{"compound": "BiSbS2F2", "space_group": "Pmn21", "method": "DFT-LDA", "remark": "doubtful: it includes the strain energy of another functional's geometry", "ΔEf [eV per atom]": -1.38}
{"compound": "Co₂GaGe₂", "space_group": "P3̄m1, No. 164", "method": "SevenNet-l3i5 (machine-learned potential)", "Voigt–Reuss–Hill shear modulus [GPa]": 37.78, "Hill Young's modulus EH [GPa]": 103.0, "c11 [GPa]": 167.4, "c12 [GPa]": 84.60, "c13 [GPa]": 92.25, "c33 [GPa]": 290.2}
{"compound": "Au₂MgO₄", "space_group": "I4₁/a, No. 88", "method": "GGA-PBEsol", "remark": "doubtful: the cell is unstable against strain in DFT", "c11 [GPa]": 228.0, "c12 [GPa]": 66.21, "c13 [GPa]": 60.22, "c33 [GPa]": 160.3, "c44 [GPa]": 48.85}
{"compound": "Cd2HfSnO6", "space_group": "R3", "system": "-1.5% biaxial strain in the (0001) plane", "method": "r²SCAN", "remark": "without LO-TO splitting", "highest phonon wavenumber at q = 0 (without LO–TO splitting) [1/cm]": 765}
{"compound": "B₂CHf₃", "space_group": "I4/mmm, No. 139", "method": "r²SCAN", "volume per atom [Å3/atom]": 13.5}
{"compound": "Ir₄P₄STe₃", "space_group": "R3, No. 146", "system": "(0001) in-plane biaxial strain of +3%", "method": "GGA-PBEsol", "lowest zone-centre optic mode frequency (negative when imaginary) [1/cm]": 92.53}
{"compound": "Bi₂Mg₆N", "space_group": "Fm3̄m, No. 225", "method": "HSEsol+SOC", "N(E) within ~0.2 eV of EF [states/eV per atom]": 0.321}
{"compound": "HfSe₂SnTe₂", "space_group": "P3̄m1, No. 164", "method": "r2SCAN+rVV10", "remark": "doubtful: it includes the strain energy of another functional's geometry", "ΔEf [eV per atom]": -0.71}
{"compound": "calcite-type CO₃Zn", "system": "at p = 1.5 GPa", "method": "GGA-PBEsol", "computed minimum direct energy gap [eV]": 4.623}
{"compound": "Al₂Co₂LaPt", "space_group": "Cccm, No. 66", "method": "HSE", "volume per atom [Å3/atom]": 16.1}
{"compound": "S₃Se₂TeZn₆", "space_group": "R3m, No. 160", "method": "r²SCAN", "ΔEf [eV per atom]": -0.83}
{"compound": "MnSnTl", "space_group": "I4mm, No. 107", "method": "DFT-LDA", "net magnetization [μB/atom]": 1.15}
{"compound": "MoN₂Zn", "space_group": "P6₃/mmc, No. 194", "system": "+1% biaxial strain parallel to (0001), zero out-of-plane strain", "method": "HSE12", "computed energy band gap [eV]": 1.20}
{"compound": "Al₅Bi₃InP₃", "space_group": "P3m1, No. 156", "method": "PET-MAD-S 1.6 (machine-learned potential)", "volume per atom [Å3/atom]": 26.7}
{"compound": "Ge₂MoSi₂Ti₃", "space_group": "Pmm2, No. 25", "method": "GGA-PBEsol", "N(E) within ~0.2 eV of EF [states/eV per atom]": 0.544, "Voigt–Reuss–Hill shear modulus [GPa]": 72.91, "Hill Young's modulus EH [GPa]": 188.7, "ν_VRH": 0.294, "speed of sound (longitudinal, polycrystalline) [km/s]": 6.409, "transverse acoustic velocity vT in polycrystalline form [km/s]": 3.463}
{"compound": "CdCo₂Pt₈Zn", "space_group": "I4/mmm, No. 139", "method": "GGA-PBEsol", "volume per atom [Å3/atom]": 14.4}
{"compound": "Pd₂Ta", "space_group": "I4/mmm, No. 139", "method": "r2SCAN+D3(BJ)-ATM", "volume per atom [Å3/atom]": 15.7, "measured": "Pd2Ta (Immm): volume = 15.36 Å³/atom (diffraction)"}
{"compound": "HfPd", "space_group": "Pmma, No. 51", "method": "PBEsol+DMFT", "computed energy band gap [eV]": 0.00}
{"compound": "Cu₂GaZr", "space_group": "P4/mmm, No. 123", "method": "optB86b-vdW", "N(E) within ~0.2 eV of EF [states/eV per atom]": 0.852, "mean carrier speed at the Fermi energy [10⁵ m/s]": 3.674}
{"compound": "Ag8SF6", "space_group": "R-3", "system": "+1.5% biaxial strain in the (10-10) plane, other dimensions held", "method": "r2SCANh+SOC", "computed energy band gap [eV]": 0.99}
{"compound": "Hf3SnO8", "space_group": "I-42m", "system": "+2.4% biaxial strain in the (001) plane", "method": "HSE", "computed energy band gap [eV]": 5.12}
{"compound": "Ba2IrPdO6", "space_group": "Fm-3m", "method": "r²SCAN", "remark": "not the ground state", "crystallographic density Dx [g/cm³]": 7.987, "mean nearest-neighbour (NN) spacing [Å]": 2.156, "lattice parameter along the a axis [Å]": 8.226, "average Pd-site bond length (6 nearest neighbors) [Å]": 2.175}
{"compound": "Mg₂O₇Sb₂", "space_group": "C2/m, No. 12", "method": "MACE-MPA-0 (machine-learned potential)", "remark": "without LO-TO splitting", "highest phonon wavenumber at q = 0 (without LO–TO splitting) [1/cm]": 884}
{"compound": "AsCu", "space_group": "P3̄m1, No. 164", "method": "GGA-PBEsol", "volume per atom [Å3/atom]": 17.3}
{"compound": "Ti2Mo3WC3", "space_group": "P3m1", "method": "DFT-LDA", "N(E) within ~0.2 eV of EF [states/eV per atom]": 0.513}
{"compound": "Ba2Ga4SeS3Te4", "space_group": "Pm", "method": "r²SCAN", "remark": "doubtful: two programs disagree under PBEsol", "average distance between S and its 2 nearest neighbours [Å]": 2.309}
{"compound": "CaScZn₄", "space_group": "Pmmm, No. 47", "method": "PET-OMat-S (machine-learned potential)", "lowest zone-centre optic mode frequency (negative when imaginary) [1/cm]": 84.02}
{"compound": "GaLiSe₂", "space_group": "P4̄m2, No. 115", "method": "GGA-PBEsol", "remark": "doubtful", "mean electronic dielectric constant ε∞": 6.165, "directionally averaged long-wavelength refractive index": 2.483}
{"compound": "Bi₃Co₄Mn₃Ru₂", "space_group": "Imm2, No. 44", "method": "r²SCAN", "average distance between Co and its 8 nearest neighbours [Å]": 2.682}
{"compound": "Cd₅PbS₄Se₂", "space_group": "P3m1, No. 156", "method": "B3PW91", "computed energy band gap [eV]": 2.18}
{"compound": "AlAsHNa", "space_group": "P6₃mc, No. 186", "method": "r²SCAN", "volume per atom [Å3/atom]": 18.6}
{"compound": "cubic Mg₂Si", "method": "r²SCAN", "volume per atom [Å3/atom]": 21.2, "measured": "volume = 21.34 Å³/atom (diffraction)"}